crystal	symmetry	case	experimental value	functional	remark	result
cubic CeO₂	-	+4.5% axial strain along [111] at fixed cross-section	unstrained CeO2 (Fm-3m): electronic permittivity = 5.31 (single crystal, transmissivity and reflectivity); unstrained CeO2 (cubic, Fm-3m): refractive index = 2.2 (at 5000 nm)	PBE	-	lowest optical phonon at the zone centre (negative if imaginary) 211.4 cm⁻¹; mean electronic relative permittivity 8.124; long-wavelength refractive index (mean over directions) 2.850
monoclinic As₃Ga₂AlN₆	Cm	-	-	PBE	-	volume 14.1 Å³ per atom
AlB2-type NbB₂	P6/mmm	-	-	r2SCAN	-	density of states within about 0.2 eV of the Fermi level 0.329 states/eV per atom; mean Fermi velocity 8.560 10⁵ m/s
RbKCa2F6	Fm-3m	-	-	PBEsol	-	mean electron effective mass 0.53 electron masses
hexagonal La₅Sn₃	P6₃/mcm	in the La₅Pb₃ lattice	-	r2SCAN	-	mean distance to the nearest neighbour 3.327 Å; mean distance from the Sn site to its 11 nearest neighbours 3.617 Å
orthorhombic LaCr₄Cu₃O₁₂	Immm	-	-	PBE+U	-	lattice constant a 7.434 Å; lattice constant b 7.450 Å; lattice constant c 7.453 Å
monoclinic HgCd₃S₄	Pm	at a pressure of 4.5 GPa	-	PBEsol	-	lattice constant a 6.610 Å; lattice constant b 4.055 Å; lattice constant c 7.008 Å; density 5.888 g/cm³; mean distance to the nearest neighbour 2.476 Å; mean distance from the Cd site to its 4 nearest neighbours 2.475 Å
kalininite (ZnCr₂S₄)	-	-	volume = 17.78 Å³/atom (diffraction)	PBE	-	volume 18.0 Å³ per atom
P2O5	Fdd2	-	formation enthalpy = -3096 kJ/mol for P4O10 (orthorhombic, 298 K)	LAK	doubtful: it includes the strain energy of another functional's geometry	formation energy -2.17 eV per atom
GeTe	P63/mmc	-	-	r2SCAN	doubtful	density of states within about 0.4 eV of the Fermi level 0.136 states/eV per atom
cubic SbK₃	Fm3̄m	-	band gap = 1.4 eV (cubic, p-type photocathode)	GW (G₀W₀@PBE)	-	calculated smallest direct gap 1.406 eV
monoclinic LaB₃O₆	C2	-	-	PBE	without LO-TO splitting	highest zone-center phonon frequency 1412 cm⁻¹